Computed values

HSE06@PBE gives CdSnO3 (cadmium metastannate) (R32, #155) a computed Eg (direct) of 1.939 eV. Experiment gives CdSnO3 (Pnma) an optical gap of 3.0 eV (at an unstated temperature).
HSE06@PBE gives palladium niobium selenide (Pd3Nb2Se8) (Pbam, #55) a computed Eg (direct) of 1.198 eV.
HSE06@PBE gives InAl3O6 (R32) (+2% biaxial strain in the (0001) plane) a computed Eg (direct) of 5.238 eV.
PBEsol+D3 predicts that cubic K2SnCl6 (Fm-3m) (+1% uniaxial strain along [111]) has a computed Eg (direct) of 2.297 eV.